Calculated properties

DFT-PBEsol gives Co substituting for Mn in MnAl [Pm-3m] (1 in 16) a N(E) within ~0.4 eV of E_F of 0.903 states/eV per atom, a spin polarization around the Fermi energy of -73.18 %, a total magnetic moment per cell of 27.5 Bohr magnetons and a maximum local spin moment of 2.167 Bohr magnetons.
DFT-PBEsol gives N substituting for O (3-fold site) in M-type GdTaO4 [C2/c] (1 in 16) a calculated widest band gap in the vicinity of the Fermi level of 2.322 eV and a calculated energy gap between occupied and unoccupied states of 0.429 eV.
r2SCAN+rVV10 gives a substitutional Fe impurity at the Mo site (next to 6 Te) in trigonal NbMo3Se4Te4 [No. 156] (8.33% Fe-doped) (remark: doubtful: the cells may differ in a second way, such as a distortion that only some of them made, so their differences needn't come from the stated change) a total magnetic moment per cell of 3.823 Bohr magnetons.
DFT (LDA) gives orthorhombic Ag-Ni-Rh-Au compound Ag6NiRh2Au3 [No. 65] a net magnetic moment μ of 0.09 μ_B/atom.
DFT-r2SCAN predicts that the (100) facet of tetragonal BaPd2InGe (barium palladium indium germanide) [No. 129] (film thickness 4.5 Å) has a mean nearest-neighbour distance of 2.633 angstrom, a slab thickness between the outermost nuclei of 2.658 angstrom and a closest atom–atom distance of 2.475 angstrom.
MACE-MPA-0+D3(BJ) (machine-learned potential) predicts that tetragonal Na2ZnSnS4 (sodium zinc tin sulfide) [No. 121] has an enthalpy of formation of -0.87 eV per atom.
DFT-PBEsol gives a substitutional Cu impurity at the In site in NaCl-type InTe (1 in every 16 substituted) (remark: doubtful) a substitution energy of 0.74 eV.
HSE12 predicts that monoclinic ordered In0.25Al0.75Sb [No. 8] has a calculated energy gap of 1.78 eV.
r2SCAN+rVV10 predicts that the (001) surface of AuCuSeS3 [P21/m] (22.9 Å film) has a conduction band minimum below the vacuum level of 4.67 eV.
BEEF-vdW gives a neutral Na vacancy in tetragonal NaPoSe2 [No. 141] (relative to the pure elements, supercell of 32 atoms) (remark: doubtful: it includes the strain energy of another functional's geometry) a formation energy E_f of 2.27 eV.
r2SCAN+SOC gives orthorhombic Hf2TaGe6 (hafnium tantalum germanide) [No. 21] a N(E) within ~0.4 eV of E_F of 0.279 states/eV per atom.
HISS+SOC predicts that a (100)-oriented stannite Ag2CdGeSe4 surface (film thickness 14.7 Å) has an ionization potential of 6.69 eV.
PET-OMat-S (machine-learned potential) gives orthorhombic Ti-Nb-Ni compound TiNbNi [No. 46] a bulk elastic modulus of 156 GPa.
optB86b-vdW predicts that the (001) facet of monoclinic MnZrS3 (manganese zirconium sulfide) [No. 11] (film thickness 14.4 Å) has an E_vac − E_F of 5.24 eV.
DFT-HSE06 gives a (110)-oriented tetragonal Mg-Ni-Ag compound Mg2NiAg surface [No. 123] (film thickness 19.5 Å) a N(E) within ~0.2 eV of E_F of 0.339 states/eV per atom.
DFT-r2SCAN predicts that Ir4Pt5 [I4/mmm] has a calculated energy gap of 0.00 eV.
DFT-PBEsol gives Co4NiIn5 [P4/mmm] (remark: without LO-TO splitting) a highest optical phonon frequency at Γ of 204 cm⁻¹.
r2SCAN+rVV10 gives monoclinic Ta-Mo-Ir-Co compound Ta3MoIr8Co4 [No. 8] a calculated energy gap of 0.00 eV.
SevenNet-l3i5 (machine-learned potential) gives a substitutional Sb impurity at the Cu site in 2H-YCuO2 (1 in every 8 substituted) a substitution energy of 1.29 eV.
DFT-PBEsol gives Ba2EuTaO6 [I4/m] a N(E) within ~0.4 eV of E_F of 0.664 states/eV per atom, a spin polarization around the Fermi energy of 100 % and a maximum local spin moment of 6.007 Bohr magnetons.
DFT-PBEsol gives a (10-11)-oriented rhombohedral Ag-Al compound Ag5Al2 surface [No. 166] (film thickness 7.5 Å) an E_vac − E_F of 4.39 eV.
DFT-PBEsol gives trigonal TlNO2 [No. 152] a bulk elastic modulus of 27 GPa.
DFT-PBEsol gives Rh substituting for Co in TiIrCo4 [F-43m] (1 in 16) a N(E) within ~0.4 eV of E_F of 1.271 states/eV per atom, a spin polarization around the Fermi energy of -49.14 %, a total magnetic moment per cell of 22.9 Bohr magnetons and a maximum local spin moment of 1.536 Bohr magnetons.
HSEsol+SOC gives a (110)-oriented cubic Nb-W-Mo compound NbW2Mo surface [No. 225] (film thickness 11.2 Å) a calculated energy gap of 0.00 eV.
DFT-r2SCAN predicts that a neutral W vacancy (site 1 of 2) in W4Mo3 [C2/m] (28-atom cell) has an average outward relaxation of the first-neighbor shell around the defect of -0.017 angstrom and a largest displacement magnitude among host-lattice atoms of 0.032 angstrom.
DFT-r2SCAN predicts that the (010) surface of HgZnS2 [Pna21] (11.9 Å film) has a conduction band minimum below the vacuum level of 4.37 eV.
DFT-r2SCAN predicts that BeAg2SiTeSe3 [P1] has a volume of 23.7 A^3/atom.
DFT-HSE06 gives Ce substituting for Sr in SrSnO3 [Imma] (25% Ce) (remark: doubtful: the moment doesn't fit the electron count, so bands are partly filled on this k-mesh) a calculated widest band gap in the vicinity of the Fermi level of 1.667 eV, a calculated energy gap between occupied and unoccupied states of 0.000 eV, a total magnetic moment per cell of 1 Bohr magnetons and a maximum local spin moment of 0.943 Bohr magnetons. In the lab, undoped SrSnO3 (Pnma) shows a band gap of 4.16 eV.
DFT-r2SCAN gives a substitutional O impurity at the C site (site 1 of 3) in rhombohedral Ti3MoC3N [No. 160] (1 in every 12 substituted) a substitution energy of -3.42 eV.
HISS gives a (010)-oriented orthorhombic Hf3Rh2CuGaAl2 surface [No. 38] (film thickness 18.5 Å) an E_vac − E_F of 4.11 eV.
MACE-MPA-0 (machine-learned potential) gives a neutral Si vacancy in MgY2SiO6 [R-3] (40-atom cell, from the pure elements) a formation energy E_f of 12.89 eV.
DFT-r2SCAN gives L12 Mn3Pt [Pm-3m] a N(E) within ~0.4 eV of E_F of 0.629 states/eV per atom, a spin polarization around the Fermi energy of -49.26 % and a maximum local spin moment of 4.039 Bohr magnetons. Experimentally, it has an ordered moment of 3 μB (for Mn, 77 K, neutron powder diffraction).